According to r2SCAN+rVV10, ordered Ga0.5Al0.5Se (P-6m2) has an atomic volume of 24.8 Å3/atom.
According to PET-OMAD-S (machine-learned potential), Ag7In (Pmmm) (remark: without LO-TO splitting) has an ω_max(Γ) of 172 cm⁻¹.
According to HSE06 hybrid DFT, BaPbSc4O8 (Pm) has a calculated direct gap Eg,dir of 5.222 eV.
At the PET-OMat-S (machine-learned potential) level, WCoNi2Si5 (Imm2) shows an atomic volume of 13.7 Å3/atom.
At the HISS level, Sc4AgNi2Hg (R-3m) shows a calculated VBM–CBM gap of 0.00 eV.
According to r2SCAN meta-GGA, Y6WO12 (R-3) has a calculated VBM–CBM gap of 3.44 eV.
At the MGGAC level, Ca2Sn4BiSb3 (Pm) (at p = 2 GPa) (remark: doubtful) shows a mean density of states in a window of roughly ±0.2 eV centred on EF of 0.340 states/eV per atom.
At the r2SCAN+D3(BJ) level, CAsF5N2OS2 (P21/c) shows a ΔEf of -1.22 eV atom⁻¹.
According to r2SCAN+D3(BJ), C8H7BrO2Ru (P-1) has a maximum distance from H to its first-shell neighbors of 1.094 angstrom.
According to r2SCAN-L, ordered Ge1.5Si0.5C (Cm) (at p = 5 GPa) has a mean density of states in a window of roughly ±0.2 eV centred on EF of 0.060 states/eV per atom.
According to PET-OMat-S (machine-learned potential), Ta2Mo2AgCu3 (P4mm) has a ΔEf of 0.22 eV atom⁻¹.
According to HSE06 hybrid DFT, Mg2IrO4 (P2/m) has a ΔEf of -1.68 eV atom⁻¹.
At the HSE06+D3 level, C8H6N2O2S4 (P-1) (at p = 6 GPa) shows a unit-cell parameter a of 4.418 angstrom, a lattice constant b of 5.352 angstrom, a c-axis lattice parameter of 9.388 angstrom, a ρ of 2.210 g/cm³, an average nearest-neighbor distance of 1.288 angstrom and a min. N–1NN distance of 1.360 angstrom. Experimentally, C8H6N2O2S4 (P-1) has a = 4.733, b = 5.627, c = 10.879 Å (single crystal, 298 K, single-crystal X-ray diffraction, on the paper's own axes).
At the AM05 level, delafossite PtCoO2 (ε_[0001] = -1.5%, uniaxial) shows a mean density of states in a window of roughly ±0.2 eV centred on EF of 0.162 states/eV per atom, a mean Fermi velocity ⟨vF⟩ of 6.366 10⁵ m/s, a total energy per atom referenced to zero strain of 3.821 meV per atom and a uniaxial stress (tension positive) of -8.549 GPa.
According to r2SCAN meta-GGA, Co9B2Ge4 (I-42m) has a calculated VBM–CBM gap of 0.00 eV.
At the r2SCAN meta-GGA level, Mg2In4AlZnSn4 (I222) (-0.5% (010) biaxial strain) shows a unit-cell parameter a of 6.452 angstrom, a lattice constant b of 6.511 angstrom, a c-axis lattice parameter of 14.08 angstrom, a ρ of 6.037 g/cm³, an average nearest-neighbor distance of 2.916 angstrom and a min. In–1NN distance of 2.972 angstrom.
According to HSE06 hybrid DFT, La5Zn2Sn (I4/mcm) (remark: doubtful: it includes the strain energy of another functional's geometry) has a ΔEf of -0.43 eV atom⁻¹.
At the r2SCAN+rVV10 level, As4SeS2 (R-3m) shows a shear modulus (VRH average) of 22.84 GPa, a modulus of elasticity (Hill average) of 57.18 GPa, an elastic modulus C11 of 118.7 GPa, an elastic modulus C12 of 43.39 GPa, an elastic modulus C13 of 27.91 GPa and an elastic modulus C33 of 25.53 GPa.
At the mBEEF level, Fe3Sn2 (R-3m) (at p = 4.5 GPa) shows a magnetization M of 1.33 μ_B/atom. In the lab, Fe3Sn2 (R-3m) shows a net moment of 1.26 μB/atom (roughly, at 5 K, by magnetometry, on a single crystal).
At the r2SCAN meta-GGA level, CoAu5In2 (Pmm2) shows a ΔEf of -0.03 eV atom⁻¹.
At the PBEsol+DMFT level, A15 V3Au (Pm-3n) (-1% uniaxial strain along [110]) shows a largest persistent d-electron local moment in the paramagnet of 0.544 Bohr magnetons, a maximum short-time (τ = 0) d-shell moment of 1.995 Bohr magnetons and a ratio of the quasiparticle effective mass to the band mass of 1.525.
According to HSE06 hybrid DFT, a free-standing 2D crystal of NbSe2Cl2 (+2% in-plane uniaxial strain perpendicular to the shortest lattice vector, other dimensions fixed) has an ionization potential of 5.90 eV.
According to SCAN+rVV10, wurtzite GaP (P6_3mc) (at p = 2 GPa) has an atomic volume of 19.7 Å3/atom. As measured, GaP (F-43m) at ambient pressure has a volume of 20.24 Å³/atom (diffraction).
At the r2SCAN meta-GGA level, SiSeO (P3_1) shows a hole effective mass (harmonic mean over directions) of 0.959 m0, a shear modulus (VRH average) of 29.51 GPa, a modulus of elasticity (Hill average) of 73.39 GPa, an elastic modulus C11 of 76.05 GPa and an elastic modulus C12 of 26.93 GPa.